monoclinic copper antimony disulfide (CuSbS₂) (No. 15); r²SCAN; shear modulus 17.6 GPa; Young's modulus 44.5 GPa; Poisson ratio 0.26; density 4.81 g/cm³; hydrostatic bulk modulus 27.9 GPa; universal anisotropy index 2.3; vs lab value: CuSbS2 (Pnma): bulk modulus 49 GPa (single crystal, synchrotron single-crystal XRD in neon); CuSbS2 (chalcostibite, Pnma): density 5.011 g/cm³ (calculated from X-ray cell)
monoclinic Mg₃FeAl₈Si₁₀O₃₆ (No. 5); r²SCAN+U; site moments (Fe) 3.52 μB